First-principles data

## VSe in P6_3/mmc, #194, uniaxial [0001] strain of -1%
DFT-PBEsol results
remark: not the ground state; without LO-TO splitting
highest phonon wavenumber at q = 0 (without LO–TO splitting): 255 cm-1

## MgPt5 in Cmmm, #65
EAM (force field) results
remark: without LO-TO splitting
highest phonon wavenumber at q = 0 (without LO–TO splitting): 373 cm-1

## delafossite PdCoO2, -1.2% equibiaxial strain in (0001)
DFT-HSE06 results
remark: without LO-TO splitting
highest phonon wavenumber at q = 0 (without LO–TO splitting): 761 cm-1
experimental value: unstrained PdCoO2 (delafossite, R-3m): highest zone-centre phonon 730 cm⁻¹ (single crystal)

## Tl2MnCl5Br in I4mm, #107, constrained to the Cs2MnCl5Br lattice
DFT-PBEsol results
remark: without LO-TO splitting
highest phonon wavenumber at q = 0 (without LO–TO splitting): 328 cm-1

## NbPt in P4/mmm, #123
DFT-HSE06 results
remark: without LO-TO splitting
highest phonon wavenumber at q = 0 (without LO–TO splitting): 192 cm-1

## Al3B4N7 in R3m, at 10 GPa
DFT-r2SCAN results
remark: without LO-TO splitting
highest phonon wavenumber at q = 0 (without LO–TO splitting): 1275 cm-1

## GaAl3P2Bi2 in R3m, #160, +0.75% equibiaxial strain in (0001)
DFT-PBEsol results
remark: without LO-TO splitting
highest phonon wavenumber at q = 0 (without LO–TO splitting): 414 cm-1

## LiCu2SbS4 in I-42m, #121
HSE12 results
remark: without LO-TO splitting
highest phonon wavenumber at q = 0 (without LO–TO splitting): 374 cm-1

## ScCu2Al3 in P6/mmm, #191
DFT (LDA) results
remark: without LO-TO splitting
highest phonon wavenumber at q = 0 (without LO–TO splitting): 544 cm-1

## Ti3ZnC2 in P63/mmc
PET-MAD-S 1.6 (machine-learned potential) results
remark: without LO-TO splitting
highest phonon wavenumber at q = 0 (without LO–TO splitting): 641 cm-1

## Ce2N2Te in P-3m1, #164
DFT-r2SCAN results
remark: without LO-TO splitting
highest phonon wavenumber at q = 0 (without LO–TO splitting): 455 cm-1

## MgZn3O4 in P-43m, at 4 GPa
DFT-PBEsol results
remark: without LO-TO splitting
highest phonon wavenumber at q = 0 (without LO–TO splitting): 551 cm-1

## Nb2W in I4/mmm, #139
DFT-HSE06 results
remark: without LO-TO splitting
highest phonon wavenumber at q = 0 (without LO–TO splitting): 237 cm-1

## MgCd4S3Te2 in R3m, #160
DFT-PBEsol results
remark: without LO-TO splitting
highest phonon wavenumber at q = 0 (without LO–TO splitting): 294 cm-1

## Ag2In2SeS3 in C2, #5, +1% equibiaxial strain in (001)
DFT-PBEsol results
remark: without LO-TO splitting
highest phonon wavenumber at q = 0 (without LO–TO splitting): 303 cm-1

## Sr6Bi3IBr2 in C2/m, #12, +3% equibiaxial strain in (001)
DFT-r2SCAN results
remark: without LO-TO splitting
highest phonon wavenumber at q = 0 (without LO–TO splitting): 128 cm-1

## La2Rh3Ge in R-3m, #166, -3% equibiaxial strain in (0001)
PET-OMat-S (machine-learned potential) results
remark: without LO-TO splitting
highest phonon wavenumber at q = 0 (without LO–TO splitting): 250 cm-1

## BaBi2O4 in R-3m, #166
SevenNet-0+D3(BJ) (machine-learned potential) results
remark: without LO-TO splitting
highest phonon wavenumber at q = 0 (without LO–TO splitting): 657 cm-1

## CsLiMnTe2 in I-4m2, -1.6% biaxial strain in the (001) plane
HSEsol results
remark: not the ground state; without LO-TO splitting
highest phonon wavenumber at q = 0 (without LO–TO splitting): 330 cm-1

## NbSbP2O10 in P4mm
r²SCAN+D3(BJ)-ATM results
remark: without LO-TO splitting
highest phonon wavenumber at q = 0 (without LO–TO splitting): 1181 cm-1

## La2GeMoO8 in I-4, +2.4% biaxial strain in the (001) plane, other dimensions held
DFT-PBEsol results
remark: without LO-TO splitting
highest phonon wavenumber at q = 0 (without LO–TO splitting): 862 cm-1

## ZrTe2 in R-3m, #166
r²SCAN+rVV10 results
remark: without LO-TO splitting
highest phonon wavenumber at q = 0 (without LO–TO splitting): 214 cm-1

## Ga2Si2O7 in Fd-3m, #227, constrained to the In2Si2O7 lattice
MACE-MPA-0 (machine-learned potential) results
remark: without LO-TO splitting
highest phonon wavenumber at q = 0 (without LO–TO splitting): 766 cm-1

## CaPdF6 in Fm-3m
DFT-r2SCAN results
remark: without LO-TO splitting
highest phonon wavenumber at q = 0 (without LO–TO splitting): 635 cm-1

## MgGa2GeN4 in I-4, #82
PET-MAD-S 1.6 (machine-learned potential) results
remark: without LO-TO splitting
highest phonon wavenumber at q = 0 (without LO–TO splitting): 711 cm-1

## Cs2KRbPt2C4 in Cm, #8, -3% equibiaxial strain in (010)
DFT-HSE06 results
remark: without LO-TO splitting
highest phonon wavenumber at q = 0 (without LO–TO splitting): 1987 cm-1

## Pb2Fe2OS2F2 in I4/mmm, #139, (001) in-plane biaxial strain of -3%, no out-of-plane cell relaxation
DFT-PBEsol results
remark: without LO-TO splitting
highest phonon wavenumber at q = 0 (without LO–TO splitting): 614 cm-1

## Ru3Al2Si in P4/mmm, #123
DFT-r2SCAN results
remark: without LO-TO splitting
highest phonon wavenumber at q = 0 (without LO–TO splitting): 370 cm-1

## TaTi2W3 in P4/mmm
PET-OMat-S (machine-learned potential) results
remark: without LO-TO splitting
highest phonon wavenumber at q = 0 (without LO–TO splitting): 250 cm-1

## Ta3Cr in P4/mmm, #123
DFT (LDA) results
remark: without LO-TO splitting
highest phonon wavenumber at q = 0 (without LO–TO splitting): 269 cm-1

## TaNiSi in F-43m, #216, at 15 gigapascals
DFT-PBEsol results
remark: without LO-TO splitting
highest phonon wavenumber at q = 0 (without LO–TO splitting): 349 cm-1

## chalcopyrite ZnSnN2 in I-42d, #122
DFT-PBEsol results
remark: without LO-TO splitting
highest phonon wavenumber at q = 0 (without LO–TO splitting): 640 cm-1